DFT results

Within rVV10, CuSeO3 (#2) (remark: not the ground state) is found to have a theoretical density of 4.410 g/cm^3, an average nearest-neighbor distance of 1.801 angstrom, a b lattice parameter of 5.540 angstrom, a lattice constant c of 7.233 angstrom and a mean Cu-site bond distance (CN = 4) of 1.990 angstrom.

Within HSE03, Ti4In3 (#191) is found to have a DOS near E_F (about ±0.2 eV) of 0.433 states/eV per atom.

Within PBEsol, ScNi5 (F-43m) (+0.8% biaxial strain in the (111) plane) is found to have a computed band gap of 0.0 eV.

Within HSE06, Zn2Si (#164) (remark: doubtful: the k-mesh, or the interpolation on it, may be too coarse) is found to have a DOS near E_F (about ±0.2 eV) of 0.225 states/eV per atom and a mean magnitude of the group velocity on the Fermi surface of 14.33 10⁵ m/s.

Zr3Se5Te (#156) was studied in LDA, where its DOS near E_F (about ±0.2 eV) equals 0.175 states/eV per atom.

Within MACE-MPA-0 (machine-learned potential), ordered Cd0.5Hg0.5Se0.5Te0.5 (#6) (+1.6% uniaxial strain along [001], other dimensions held) is found to have a lowest ω_opt(Γ) (< 0 if imaginary) of 23.08 cm^-1.

Within sX-LDA, ordered Sc0.25In0.25Ga0.5N (#166) is found to have a computed E_g^dir of 2.718 eV.

Cs2KYNb2O8 (#156) was studied in LDA (remark: doubtful: it includes the strain energy of another functional's geometry), where its formation energy equals -2.9 eV/atom.

Within r2SCAN0, ordered In0.75Al0.25Sb0.75As0.25 (#25) is found to have a computed band gap of 1.3 eV.

Within vdW-DF3-opt2, Ti8Mo2NiPt (#139) is found to have a V/N of 15 Å^3/atom.

B4 ZnO (+1.5% shear strain between [1-100] and [11-20]) was studied in BLYP, where its lowest ω_opt(Γ) (< 0 if imaginary) equals 79.09 cm^-1.

Au2ZnSiTe4 (#82) was studied in B1WC, where its computed band gap equals 0.7 eV.

Within rVV10, ordered MnSe0.125Te0.875 (#156) (remark: not the ground state; doubtful: it includes the strain energy of another functional's geometry) is found to have a formation energy of 0.0 eV/atom.

Co2CrS4 (#111) was studied in N12-SX, where its maximum local spin moment equals 1.840 Bohr magnetons.

ordered Ga0.8Al0.2P (#119) was studied in PBEsol, where its lowest ω_opt(Γ) (< 0 if imaginary) equals 76.09 cm^-1, its mean high-frequency relative permittivity equals 10.13, its isotropic average of the lattice thermal conductivity tensor at 300 K equals 46.85 W m-1 K-1, its κ_L (⊥ c, 300 K) equals 53.86 W m-1 K-1, its directionally averaged lattice thermal conductivity at 300 K without isotope scattering equals 48.67 W m-1 K-1 and its mean long-wavelength refractive index equals 3.183.

Within PET-OMat-S (machine-learned potential), purple plague (AuAl2) (-1.5% biaxial strain in the (111) plane) is found to have a V/N of 18 Å^3/atom. Experimentally, unstrained AuAl2 (Fm-3m) has a volume of 18.00 Å³/atom (diffraction).

Rb2WOCl5 (#107) (+1.5% uniaxial strain along [001]) was studied in PET-OMat-S (machine-learned potential) (remark: without LO-TO splitting), where its highest phonon wavenumber at q = 0 (without LO–TO splitting) equals 874 cm^-1.

Within LDA, SrPdH4 (#71) (+4.5% shear strain between [001] and [100]) is found to have an E_strain of 1.038 meV atom⁻¹ and a shearing stress of 0.643 GPa.

Within PBEsol+SOC, LaTeSe2O (#129) is found to have a DOS near E_F (about ±0.2 eV) of 0.160 states/eV per atom.

Within r²SCAN, ordered KCl0.5Br0.5 (#166) is found to have a lowest ω_opt(Γ) (< 0 if imaginary) of 89.64 cm^-1.

Within r2SCAN+D3(BJ), CdCl2 (#164) is found to have a computed band gap of 4.2 eV. In the lab, CdCl2 (R-3m) shows a band gap of 6.4 eV (single crystal, near-normal-incidence reflectance).

Within HSE06, Li3VTe4 (#215) is found to have a formation energy of -0.7 eV/atom.

ordered CsCd0.5Hg0.5Sb (#187) was studied in PBEsol, where its V/N equals 39 Å^3/atom.

ordered In0.5Al0.5P0.5As0.5 (#25) (-1.5% uniaxial strain along [001]) was studied in r2SCAN+D3(BJ), where its V/N equals 24 Å^3/atom.

LuInOSe2 (#129) was studied in HSE06, where its computed E_g^dir equals 1.483 eV, its Voigt–Reuss–Hill shear modulus equals 31.47 GPa, its VRH-averaged elastic modulus E equals 83.44 GPa, its Poisson's ratio ν_H in the Hill approximation equals 0.326, its v_L (polycrystal) equals 4.047 km/s and its S-wave velocity of the polycrystalline material equals 2.057 km/s.

PtAl4Si (#166) was studied in PBEsol, where its lowest ω_opt(Γ) (< 0 if imaginary) equals 96.38 cm^-1, its phonon resistivity ρ_ph perpendicular to c at T = 300 K equals 11.70 uOhm cm, its c-axis resistivity due to electron-phonon scattering at 300 K equals 27.52 uOhm cm, its electron-phonon coupling constant λ equals 0.469 and its electron mean free path at 300 K equals 9.601 nm.

Hf2TiN2 (#166) was studied in PET-OMAD-S (machine-learned potential), where its Voigt–Reuss–Hill shear modulus equals 119.4 GPa, its VRH-averaged elastic modulus E equals 297.9 GPa, its second-order elastic constant C11 equals 363.6 GPa, its second-order elastic constant C12 equals 97.80 GPa, its second-order elastic constant C13 equals 121.4 GPa and its second-order elastic constant C33 equals 362.0 GPa.

2Ha-TaSe2 (+1.6% uniaxial strain along [1-100]) was studied in r2SCAN+D3(BJ), where its DOS near E_F (about ±0.2 eV) equals 0.786 states/eV per atom, its E_strain equals 2.554 meV atom⁻¹ and its uniaxial stress (tension positive) equals 2.337 GPa.

Within PET-MAD-S 1.6 (machine-learned potential), Bi2PS (#166) (remark: doubtful: it relaxed to a cell whose proportions differ from the given one's by over 8%) is found to have a bulk modulus of 64 GPa.

Within Stillinger-Weber (force field), ordered Cd0.4Hg0.6Te (#160) (-1% biaxial strain in the (0001) plane) (remark: without LO-TO splitting) is found to have a highest phonon wavenumber at q = 0 (without LO–TO splitting) of 200 cm^-1.

CoPt2Al4 (#166) (-1.2% biaxial strain in the (0001) plane) was studied in r²SCAN, where its strain perpendicular to the (0001) plane equals 0.949 %.

Within HSE06, Ba3Y (#25) is found to have a formation energy of 0.2 eV/atom.